Computed values

Formula	Symmetry	Method	Average volume per atom [Å^3/atom]	lab value
La4AgTe3	P2/c	DFT (r2SCAN)	33.7	-
AgCuHgSiSe4	I-4	DFT (r2SCAN)	24.1	-
Cd2Ge7O16	P-4b2, No. 117	hybrid DFT (HSE06)	11.9	volume 11.85 Å³/atom (diffraction)
TaS (tantalum monosulfide)	P-6m2, No. 187	DFT (r2SCAN)	15.3	-
NbV3O8	Cm, No. 8	r²SCAN+U	12.2	-
TaIr5	P4/mmm	r²SCAN+rVV10	14.5	-
Cs2HgBr4 (cesium tetrabromomercurate)	P2_1/c, No. 14	DFT (r2SCAN)	41.5	volume 40.00 Å³/atom (213 K, diffraction)
CaAsP2	P-1, No. 2	DFT (r2SCAN)	21.3	-
TiGeO3	R-3, No. 148	r²SCAN+U+rVV10	13.8	-
half-Heusler NbCoSb	F-43m, No. 216	DFT (PBEsol)	17.1	-
Ca2Pd3O8	C2/m, No. 12	r²SCAN+U	12.7	-
VOF2 (vanadium oxydifluoride)	I4cm, No. 108	PBE0	13.5	-